First-principles data

rhenium ruthenium antimonide (ReRu2Sb) [No. 225], in the unit cell of MnRu2Sb | DFT (r2SCAN) | average DOS within approximately ±0.2 eV of the Fermi level 0.484 states/eV per atom | mean Fermi speed 4.310 10⁵ m/s | spin polarisation in the vicinity of the Fermi level 77.90 % | maximum atom-resolved spin moment 1.746 μ_B
cobalt aluminum sulfide (Co3AlS4) [No. 121] | BLYP | average DOS within approximately ±0.2 eV of the Fermi level 0.734 states/eV per atom | spin polarisation in the vicinity of the Fermi level -2.29 % | maximum atom-resolved spin moment 1.968 μ_B
intermetallic V5MnNi4 [No. 123] | DFT (PBEsol) | volume per atom 11.5 A^3/atom
intermetallic V8Pt [No. 139] | rMS-RPBEl | theoretical E_gap 0.00 eV
Pb2Mg2SSe3 [P4mm] | PET-OMAD-S (machine-learned potential) | bulk modulus B0 50 GPa
intermetallic NbCo2 [No. 12] | DFT (PBEsol) | longitudinal sound velocity vl (polycrystalline) 6.271 km s⁻¹ | transverse sound velocity vt of the polycrystalline aggregate 3.203 km s⁻¹ | Debye temperature derived from elastic moduli 462.3 K [lab value: NbCo2 (MgCu2 type, Fd-3m): Debye temperature 495 K (calorimetric, extrapolated to 0 K)]
intermetallic CoPd4 [No. 139], 120° spin-spiral state | DFT (PBEsol) | magnetic moment 0.00 μ_B/atom
LiCd2GaS4 [I-42m] | MACE-MPA-0+D3(BJ) (machine-learned potential) | formation energy from the elements -0.91 eV per atom
hafnium tantalum carbide (Hf2Ta2C3) [No. 12] | RPA@r2SCAN | formation energy from the elements -0.86 eV per atom
C14H26NiO6 [No. 2] | rVV10 | volume per atom 8.2 A^3/atom [lab value: volume 8.66 Å³/atom (293 K, diffraction)]
intermetallic Mn5Co6Ga [No. 65] | MACE-MPA-0 (machine-learned potential) | lowest Γ-point phonon frequency excluding acoustic modes (imaginary reported as negative) 119.3 1/cm
Fe10CoPt [P-1] | HISS | average DOS within approximately ±0.4 eV of the Fermi level 0.285 states/eV per atom | spin polarisation in the vicinity of the Fermi level -29.52 % | maximum atom-resolved spin moment 3.158 μ_B
SSe3Sr4 [No. 65] | r2SCAN+rVV10 | volume per atom 29.7 A^3/atom
La2NiO4 [I4/mmm], +5.4% shear strain between [100] and [001] | hybrid DFT (HSE06) (remark: not the ground state) | maximum atom-resolved spin moment 1.716 μ_B [lab value: unstrained La2NiO4 (P42/ncm): ordered moment 1.7 μB (for Ni, roughly)]
VF3 (vanadium(III) fluoride) [No. 221], udud magnetic order | DFT (PBEsol) | average DOS within approximately ±0.4 eV of the Fermi level 0.735 states/eV per atom | maximum atom-resolved spin moment 1.749 μ_B | ΔE vs. the state converged from a ferromagnetic initial guess 49.94 meV per V atom
C9H8BrNO [No. 2], pressurized to 4 GPa | rVV10 (remark: without LO-TO splitting) | ω_max(Γ) 3166 1/cm
tantalum gallium carbide (Ta2GaC) [No. 166] | hybrid DFT (HSE06) | bulk modulus B0 190 GPa
CuSiF6 [P-1] | DFT (PBEsol) | maximum atom-resolved spin moment 0.750 μ_B
zirconium nickel gold silicide (ZrNiAuSi2) [No. 119] | hybrid DFT (HSE06) | second-order elastic constant C33 279.6 GPa | second-order elastic constant C44 74.55 GPa | ν (Hill average) 0.328 | longitudinal sound velocity vl (polycrystalline) 5.412 km s⁻¹ | transverse sound velocity vt of the polycrystalline aggregate 2.737 km s⁻¹ | Debye temperature derived from elastic moduli 368.8 K
CrMnO8Sb2 [No. 65], [010], [100] shear strain component = +1.5% | hybrid DFT (HSE06) | theoretical E_gap 1.98 eV
LaCoGe [P4/nmm], -1.5% biaxial strain in the (001) plane | rVV10 | magnetic moment 0.12 μ_B/atom
GeO8Si2Ti [No. 6] | rigid-ion Morse (force field) | bulk modulus B0 280 GPa
BCdMg2N3 [No. 194] | DFT (r2SCAN) (remark: without LO-TO splitting) | ω_max(Γ) 1793 1/cm
C7H8O2Te [P-1] | MACE-MPA-0+D3(BJ) (machine-learned potential) (remark: doubtful: it relaxed to a cell whose proportions differ from the given one's by over 8%) | formation energy from the elements -0.23 eV per atom
C40H24S2 [P-1], at 2 GPa | rVV10 | theoretical E_gap 0.61 eV [lab value: C40H24S2 (P-1): optical gap 1.81 eV (film, UV-vis absorption onset)]
SiSe2 [P-3m1] | optB88-vdW | arithmetic mean of the Voigt and Reuss shear moduli 24.43 GPa | Hill-averaged Young's modulus 60.60 GPa | second-order elastic constant C11 146.0 GPa | second-order elastic constant C12 35.10 GPa | second-order elastic constant C13 10.97 GPa
AsBIn5N5 [No. 8] | DFT (r2SCAN) | theoretical E_gap 0.00 eV
SeSn2Te2 [No. 36], uniaxially strained by -1.5% along [100] | DFT (PBEsol) | lattice parameter a 4.083 Å | unit cell dimension b 23.81 Å | cell parameter along the c axis 5.957 Å | density ρ 6.557 g/cm^3 | average nearest-neighbor distance ⟨dNN⟩ 2.907 Å | distance from selenium to the closest atom in its first coordination shell 2.788 Å
intermetallic Pt5Al3 [No. 65] | DFT (r2SCAN) | lattice parameter a 7.400 Å | unit cell dimension b 7.953 Å | cell parameter along the c axis 3.956 Å | density ρ 15.07 g/cm^3 | average nearest-neighbor distance ⟨dNN⟩ 2.603 Å [lab value: Pt5Al3 (Pbam): density 15.342 g/cm³ (X-ray)]
B2Ge2H12N2 [No. 14] | LAK | theoretical E_gap 4.38 eV
intermetallic Ti4Pd3Au [No. 6], in the unit cell of Zr4Pd3Au | hybrid DFT (HSE06) | average DOS within approximately ±0.2 eV of the Fermi level 0.585 states/eV per atom
intermetallic Nb3Mo2Ru5 [No. 123] | hybrid DFT (HSE06) | theoretical E_gap 0.00 eV